DFT results

crystal; space group; case; measured; method; remark; result
HgI2; R-3m; -; HgI2 (P42/nmc): band gap = 2.15 eV (298 K, direct); evGW@r²SCAN; -; calculated bandgap energy 2.31 eV
TiSc4Te3; Pm-3m; -; -; MACE-MPA-0 (machine-learned potential); without LO-TO splitting; maximum zone-center phonon frequency (no LO-TO splitting) 217 1/cm
γ-Nb4N3; -; sheared by +4.5% between the [001] and [100] axes; -; DFT (r2SCAN); -; "⟨dNN⟩ 2.173 Å; minimum distance from Nb to its nearest neighbors 2.154 Å; largest Nb–ligand distance in the first coordination shell 2.231 Å"
ordered SnS0.75Se0.25; Pmm2; in the Pb4S3Se lattice; SnS0.75Se0.25 (alloy, orthorhombic, Pnma): smallest direct gap = 1.2 eV (film, UV-Vis transmission); TASK; -; calculated bandgap energy 1.54 eV
C6H7N3O3; P21/c; (001) in-plane biaxial strain of -0.8%; -; r²SCAN+D3(BJ); doubtful; hole conductivity effective mass (directional harmonic mean) 5.521 mₑ
AlHg2CsTe4; I222; -; -; DD-r²SCANH; -; calculated minimum direct band gap 2.413 eV
B6P; R-3m; -; -; PET-OMAD-S (machine-learned potential); -; average volume per atom 8.7 Å³ per atom
lithium aluminum disulfide; R-3m; -; -; AFQMC; -; E_coh per atom 4.074 eV/atom
ordered CuBSTe0.5Se0.5; C2; -; -; hybrid DFT (HSE06); -; calculated bandgap energy 2.19 eV
ReTa2S2Se4; P3m1; -; -; TPSS; doubtful: it includes the strain energy of another functional's geometry; heat of formation -0.60 eV/atom
ordered Ta0.5Nb0.5Co2; P-3m1; -; -; DFT-PBEsol; doubtful: two programs disagree under PBEsol; max. atomic spin moment ms 0.443 μ_B
Co8WTiTa2; P-4m2; under an applied pressure of 8 GPa; -; vdW-DF; -; "mean density of states in a window of roughly ±0.4 eV centred on EF 1.499 states/eV per atom; spin polarization near EF -11.41 %; max. atomic spin moment ms 0.411 μ_B"
NbAl3; Pmm2; -; NbAl3 (I4/mmm): formation enthalpy = -28.4 kcal/mol, or -0.308 eV/atom (298 K); WC; -; heat of formation -0.24 eV/atom
In2Ga2S3Te; Pm; -; -; DFT (r2SCAN); -; average volume per atom 25.1 Å³ per atom
ordered CsSrP0.5As0.5; P4mm; (001) in-plane biaxial strain of -2.25%; -; hybrid DFT (HSE06); -; calculated bandgap energy 1.91 eV
AgTi; I41/amd; -; AgTi (P4/nmm): formation enthalpy = -3.199 kJ/mol (powder, direct synthesis calorimetry); PET-OMat-S (machine-learned potential); -; heat of formation 0.11 eV/atom
ScLaNa2Te4; P2/m; -; -; hybrid DFT (HSE06); -; average volume per atom 32.0 Å³ per atom
wolframite-type manganese molybdate; -; -; MnMoO4 (C2/m): volume = 14.23 Å³/atom (diffraction); DFT (r2SCAN); not the ground state; average volume per atom 11.3 Å³ per atom
Ge2N2O; Cmc21; under uniaxial strain of +2% in the [010] direction, other dimensions fixed; -; DFT-PBEsol; doubtful; hole conductivity effective mass (directional harmonic mean) 1.421 mₑ
Pt2VS6; R-3; AFM, alternating (10-11) planes; -; rVV10; -; net magnetization 0.00 μB/atom
AgPt6Fe; I4/mmm; -; -; MACE-MPA-0 (machine-learned potential); -; elastic Debye temperature θD 275.4 K
Al2GaPAs2; Imm2; (100) in-plane biaxial strain of -2%; -; GFN1-xTB (tight binding); -; "strain-induced change in total energy 7.089 meV/atom; average of the two in-plane principal stresses (tension taken as positive) -2.596 GPa"
4H-ZnS; P63mc; +1% biaxial strain in the (11-20) plane; unstrained ZnS (β, F-43m): refractive index = 2.36 (single crystal, at 600 nm); GW (G0W0 from r²SCAN); -; "onset energy of strong light absorption (abs. coeff. 10/μm) 4.727 eV; R(589 nm) 16.11 %; n(589 nm) 2.341; optical extinction coefficient at a wavelength of 589 nm 0.000; n(193 nm) 3.073; optical extinction coefficient at a wavelength of 193 nm 1.251"
PbCd2Te3; P3m1; -; -; N12; -; average electron effective mass 0.18 mₑ
FeCaSi2; Cmcm; in the CaFeGe2 lattice; -; DFT (r2SCAN); -; "mean density of states in a window of roughly ±0.2 eV centred on EF 0.500 states/eV per atom; max. atomic spin moment ms 2.376 μ_B"
Ni4Fe; I4/m; -; Fe0.2Ni0.8 (alloy, Fm-3m): saturation moment per atom = 1.04 μB; HSE12; -; net magnetization 1.27 μB/atom
InGaO3; R3m; -; -; DFT-PBEsol; -; "calculated density 6.359 g/cm^3; ⟨dNN⟩ 2.037 Å; lattice constant a 3.335 Å; c 18.91 Å; average distance from the In site to its 5 nearest neighbors 2.101 Å"
VMo2NbO8; P2/m; +1% biaxial strain in the (100) plane, other dimensions held; -; DFT (r2SCAN); -; "mean density of states in a window of roughly ±0.4 eV centred on EF 0.596 states/eV per atom; strain-induced change in total energy 3.236 meV/atom; average of the two in-plane principal stresses (tension taken as positive) 5.187 GPa"
IrO3; R-3c; -; -; RPA@r²SCAN; -; heat of formation -0.42 eV/atom
CrSnInCl6; P3; -; -; HSE06+BSE; -; EB of the lowest-lying direct exciton 2.033 eV
LaSO; Cmce; (010) in-plane biaxial strain of -3.6%; LaSO (Cmce): optical gap = 2.56 eV (the onset of absorption within the sulphur pairs, at an unstated temperature, by diffuse reflectance, on a powder); PBE0@PBE; -; calculated bandgap energy 3.47 eV
TiMn2P2; I4/mmm; -; -; optB88-vdW; doubtful: it includes the strain energy of another functional's geometry; heat of formation -0.64 eV/atom